Sr₃PbS₄ in Pmmm was studied in GAM (remark: doubtful: it includes the strain energy of another functional's geometry), where its energy of formation equals -1.49 eV per atom.
PdRh₂Ga₃ in P4/mmm was studied in PET-OMat-S (machine-learned potential), where its elastic constant C44 equals 57.03 GPa, its Poisson's ratio (Hill average) equals 0.362, its longitudinal speed of sound in a polycrystal equals 4.696 km/s, its transverse speed of sound in a polycrystal equals 2.182 km/s and its elastic Debye temperature equals 300.6 K.
Ta₄CuGa in I422 was studied in MACE-MPA-0 (machine-learned potential), where its elastic constant C44 equals 68.52 GPa, its Poisson's ratio (Hill average) equals 0.359, its longitudinal speed of sound in a polycrystal equals 4.253 km/s, its transverse speed of sound in a polycrystal equals 1.994 km/s and its elastic Debye temperature equals 262.4 K.
TiMo₂Cu in F4̄3m was studied in DFT-LDA, where its density of states within about 0.2 eV of the Fermi level equals 1.144 states/eV per atom and its mean Fermi velocity equals 2.459 10⁵ m/s.
Within HSE06 hybrid DFT, Ag2Zn2AlGaTe6 in P1 is found to have an energy of formation of -0.49 eV per atom.
Au₄CuIn in C2/m was studied in r2SCAN meta-GGA, where its energy of formation equals -0.08 eV per atom.
AuZnIn in F4̄3m was studied in PET-OMAD-S (machine-learned potential) (remark: without LO-TO splitting), where its top optical phonon equals 145 cm⁻¹.
Within r2SCAN meta-GGA, Ta2Nb3WC4 in Pm is found to have a density of states within about 0.4 eV of the Fermi level of 0.426 states/eV per atom, a shear modulus (Hill average) of 142.7 GPa, a Young's modulus (Hill average) of 365.9 GPa, a highest zone-centre vibration of the computed cell of 654.5 cm⁻¹, an energy of mixing from TaNb2C2 and TaW2C2 in the R-3m structure of -0.875 meV/atom and a Poisson's ratio (Hill average) of 0.283.
NiCoO₂ in R3̄m (constrained to the PtCoO₂ lattice) was studied in DFT (PBEsol), where its lowest optical phonon at the zone centre (negative if imaginary) equals 172.8 cm⁻¹.
CaZn₃W₄O₁₆ in P2 was studied in r²SCAN+D3(BJ)-ATM, where its mean electronic relative permittivity equals 4.615 and its long-wavelength refractive index (mean over directions) equals 2.148.
Within HSE06 hybrid DFT, CdMn2ZrO6 in R3 is found to have a lowest optical phonon at the zone centre (negative if imaginary) of 123.2 cm⁻¹.
cubic aluminium nitride in F4̄3m was studied in optPBE-vdW, where its volume equals 10.7 Å³ per atom. Experimentally, AlN (P63mc) has a volume of 10.43 Å³/atom (diffraction).
Sr4Pd4SbAs3 in Imm2 was studied in PET-OMAD-S (machine-learned potential), where its transverse speed of sound in a polycrystal equals 1.932 km/s and its elastic Debye temperature equals 223.7 K.
Within MACE-MPA-0 (machine-learned potential), PdNi₂Sn₄ in R3̄m is found to have a bulk modulus of 88 GPa.
Zr6NiGa2 in P-62m was studied in PET-MAD-S 1.6 (machine-learned potential) (remark: without LO-TO splitting), where its top optical phonon equals 215 cm⁻¹.
Within BEEF-vdW, TaMoCuPt in Pmmm is found to have a density of states within about 0.2 eV of the Fermi level of 0.967 states/eV per atom and a mean Fermi velocity of 3.646 10⁵ m/s.
Within r2SCAN meta-GGA, layered perovskite Rb₂MgF₄ (uniaxially strained by +3% along [100]) is found to have a volume of 16.4 Å³ per atom.
Within DFT (PBEsol), ZrTaAlC in P6̄m2 is found to have an energy of formation of -0.66 eV per atom.
Within r2SCAN meta-GGA, RbInSe in Cmcm (uniaxially strained by -1% along [010]) (remark: doubtful: differences from other cells or methods may come from unequal k-meshes, smearings or other settings; without LO-TO splitting) is found to have a top optical phonon of 182 cm⁻¹.
Within r²SCAN+SOC, Ba4SeTe3 in Pmmm (remark: doubtful: it includes the strain energy of another functional's geometry) is found to have an energy of formation of -2.17 eV per atom.
Within PET-MAD-S 1.6 (machine-learned potential), Cd₄SSe₃ in P4̄m2 is found to have an energy of formation of -0.78 eV per atom.
PbSi₂CGe₂ in P3m1 was studied in HSE06 hybrid DFT, where its computed band gap equals 0.00 eV.
Zr₂Ru₃PdSi₃ in Amm2 was studied in WC, where its density of states within about 0.2 eV of the Fermi level equals 0.682 states/eV per atom.
KVBr₄Cl₂ in I4̄m2 was studied in DFT-LDA, where its mean electron mass equals 1.55 electron masses.